Simulation summary

crystal & symmetry & system & theory & remark & result & experiment \\
\hline
CdYSn2 & P4/mmm & - & r²SCAN-L & - & formation energy -0.41 eV per atom & - \\
Ba2NF & R-3m & +0.8% biaxial strain in the (0001) plane & GGA-PBEsol & - & lowest optical phonon at the zone centre (negative if imaginary) -28.72 cm⁻¹ & - \\
tetragonal Au2 Cd1 Ge1 Te4 & I-42m & - & OFR2 & - & volume 30.9 Å³ per atom & - \\
trigonal In1 O8 W2 Y1 & P-3m1 & - & r²SCAN & doubtful & hole mass (harmonic mean over directions) 2.128 m_e & - \\
Al2SiO5 & Cmcm & - & MACE-MPA-0 (machine-learned potential) & - & volume 9.5 Å³ per atom & Al2SiO5 (P-1): volume = 9.13 Å³/atom (diffraction) \\
Nb3MoRu2 & Cmmm & +1.5% biaxial strain in the (001) plane, other dimensions held & PET-MAD-S 1.6 (machine-learned potential) & - & lowest optical phonon at the zone centre (negative if imaginary) 107.5 cm⁻¹ & - \\
tetragonal As1 In2 Sb1 & P-4m2 & - & SCAN & - & formation energy -0.23 eV per atom & - \\
SrLi6F8 & R-3 & - & PET-MAD-S 1.6 (machine-learned potential) & - & lowest optical phonon at the zone centre (negative if imaginary) 132.2 cm⁻¹ & - \\
cubic Au1 Cl3 Li4 & Pm-3m & - & HSE & - & density 3.852 g/cm³; mean distance to the nearest neighbour 2.613 Å; lattice constant a 5.226 Å; mean distance from the Li site to its 6 nearest neighbours 2.613 Å & - \\
orthorhombic Ga2 Mg5 Ti1 & C222 & - & r²SCAN & - & formation energy -0.05 eV per atom & - \\
monoclinic Al2 B1 Ga1 Sb4 & Pm & - & LDA & - & hole mass (harmonic mean over directions) 0.138 m_e; highest zone-centre vibration of the computed cell 530.8 cm⁻¹ & - \\
ZnSc2HfO6 & R-3 & - & GGA-PBEsol & - & formation energy -3.04 eV per atom & - \\
tetragonal N1 Ti1 V1 & P4/mmm & - & PET-OMat-S (machine-learned potential) & without LO-TO splitting & highest zone-center phonon 603 cm⁻¹ & - \\
rhombohedral Se2 Te1 Zr3 & R32 & - & HSE & - & bulk modulus 120 GPa & - \\
tetragonal Li1 S2 Y1 & I41/amd & biaxially strained by -0.8% in the (001) plane & LDA & - & energy relative to the unstrained cell 1.604 meV/atom; mean in-plane stress, positive in tension -1.617 GPa & - \\
B20 manganese monosilicide & P213 & biaxially strained by +2.25% in the (001) plane & GGA-PBEsol & - & density of states within about 0.2 eV of the Fermi level 0.675 states/eV per atom; spin polarisation near the Fermi level -43.47 %; largest spin moment on one atom 0.984 μB; energy relative to the unstrained cell 15.86 meV/atom; mean in-plane stress, positive in tension 9.732 GPa & unstrained MnSi (B20, P213): ordered moment = 0.4 μB (for Mn, approximate, helical ordered state) \\
rhombohedral Ag1 Cu1 & R-3m & - & WC & doubtful: it includes the strain energy of another functional's geometry & formation energy 0.15 eV per atom & - \\
tetragonal C1 Co2 Ru1 Sc1 & P4/mmm & biaxially strained by -2% in the (001) plane & r²SCAN & - & density of states within about 0.2 eV of the Fermi level 0.393 states/eV per atom; spin polarisation near the Fermi level -23.88 %; largest spin moment on one atom 0.742 μB; energy relative to the unstrained cell 11.16 meV/atom; mean in-plane stress, positive in tension -7.548 GPa & - \\
Ti3Ag & Pm-3n & -3% biaxial strain in the (001) plane, other dimensions held & WC & - & density of states within about 0.2 eV of the Fermi level 1.167 states/eV per atom & - \\
monoclinic Ba1 Ca1 La1 Nb1 O6 & Cm & - & SG4 & - & mean electronic relative permittivity 4.838; long-wavelength refractive index (mean over directions) 2.200 & - \\
tetragonal Ca1 Cs2 F2 H2 & I4/mmm & pressurized to 4 GPa & GGA-PBEsol & - & static dielectric constant 7.7 & - \\
monoclinic Cd1 I4 V1 & C2/m & - & optB88-vdW & - & formation energy -1.01 eV per atom & - \\
tetragonal niobium tetrafluoride & I4/mmm & [100] axis strained uniaxially by +1% & r²SCAN+rVV10 & without LO-TO splitting & highest zone-center phonon 637 cm⁻¹ & - \\
2H-silver & - & [0001], [11-20] shear strain component = +2.25% & mBEEF & - & density of states within about 0.2 eV of the Fermi level 0.271 states/eV per atom; mean Fermi velocity 14.05 10⁵ m/s; energy relative to the unstrained cell 0.402 meV/atom; shear stress 0.457 GPa & - \\